ordered ZnS₀.₅Se₀.₅ (R3m) by PBEsol => a 3.883 Å, length of lattice vector c 19.04 Å, ρ 4.845 g/cm^3, avg. NN distance r_NN 2.348 Å, shortest Zn nearest-neighbour distance 2.315 Å, longest Zn–neighbour distance in the first coordination sphere 2.439 Å
ordered PbS₀.₇₅Se₀.₂₅ (R3̄m) by PBEsol => a 4.209 Å, length of lattice vector c 41.24 Å, ρ 7.906 g/cm^3, avg. NN distance r_NN 2.966 Å
Sr2AlTaO6 (P4/mmm) by PBE => a 3.962 Å, length of lattice vector c 7.891 Å, ρ 6.423 g/cm^3, avg. NN distance r_NN 2.103 Å
wolframite InTaO₄ by PBE => a 4.887 Å, unit cell dimension b 5.881 Å, length of lattice vector c 5.226 Å, ρ 7.957 g/cm^3, avg. NN distance r_NN 1.982 Å, conventional-cell β 91.35 degrees; vs observed: a = 4.826, b = 5.775, c = 5.155 Å (wolframite, powder XRD, on the paper's own axes)